Simulation summary

Mo1 N2 V1 in P-3m1, trigonal by DFT-PBE => volume 9.4 Å³/atom
Fe4CoNi3 in P4mm, -1.2% biaxial strain in the (100) plane by MEAM (force field) => volume 11.3 Å³/atom
ordered In0.75Ga0.125Al0.125N in P3m1, trigonal by GFN1-xTB (tight binding) => volume 16.0 Å³/atom
TaNbCN in P-6, +2% uniaxial strain along [0001] by PET-OMat-S (machine-learned potential) => volume 12.1 Å³/atom
ordered W0.5Mo0.5S0.5Se1.5 in P3m1, trigonal, +0.8% strain applied along the [11-20] axis by GFN1-xTB (tight binding) => volume 18.9 Å³/atom
Hf1 N6 Nb5 in C2/m, monoclinic, -0.75% strain applied along the [100] axis by SevenNet-0 (machine-learned potential) => volume 11.1 Å³/atom
zinc-blende GaP in F-43m, -2% biaxial strain in the (110) plane by GFN1-xTB (tight binding) => volume 21.9 Å³/atom [experiment: unstrained GaP (F-43m): volume = 20.24 Å³/atom (diffraction)]
L12 Fe3Al in Pm-3m, cubic by EAM (force field) => volume 13.4 Å³/atom
Ta1 Ti1 in P3m1, trigonal, pressure: 3 GPa by EAM (force field) => volume 17.3 Å³/atom
ordered Mg0.5Cd0.5SnO2 in Pm, monoclinic by rev-vdW-DF2 => volume 16.8 Å³/atom
Hf2MoCN2 in P3m1, -1% biaxial strain in the (0001) plane by PET-OMat-S (machine-learned potential) => volume 11.3 Å³/atom
Hf1 Si1 in Cmmm, orthorhombic by revPBE => volume 18.1 Å³/atom [experiment: Hf1 Si1 (Pnma): volume = 16.97 Å³/atom (diffraction)]
ordered Hf0.25Zr0.75O2 in Cmmm, orthorhombic by DFT-r2SCAN => volume 10.9 Å³/atom
Al1 La1 O6 Sn1 Ti1 in F-43m, cubic by DFT-r2SCAN => volume 11.4 Å³/atom
rock-salt SiC by DFT-PBE => volume 8.3 Å³/atom [experiment: SiC (24-layer polytype, R3m): volume = 10.37 Å³/atom (diffraction)]
rock-salt SnTe in Fm-3m by DFT-PBEsol => volume 31.1 Å³/atom [experiment: volume = 31.11 Å³/atom (diffraction)]